## Ba2Y2Bi2S [I4/mmm], (100) surface, 12.9 Å film
r²SCAN results
calculated band gap: 0.00 eV

## melilite-type Ge2MnO7Sr2, S substituting for O (S_O) (site 2 of 3), sublattice concentration 1/28
HSE06 results
calculated widest DOS gap near the Fermi level E_F: 3.260 eV
calculated E_LUMO − E_HOMO: 3.260 eV
total magnetic moment per cell: 20 μ_B
highest spin moment of any atom: 4.256 μ_B
lab value: undoped Ge2MnO7Sr2 (P-421m): band gap = 3.5 eV (powder, diffuse reflectance)

## Ga2Ta3Zr [Fmm2], (110) surface, slab thickness = 4.5 Å
AM05 results
DOS within ~0.2 eV of E_F: 0.783 states/eV per atom

## Zr2CoGe2 [C2/m], Hf substituting for Zr (15-fold site), 12.5% Hf
r²SCAN results
DOS within ~0.4 eV of E_F: 0.628 states/eV per atom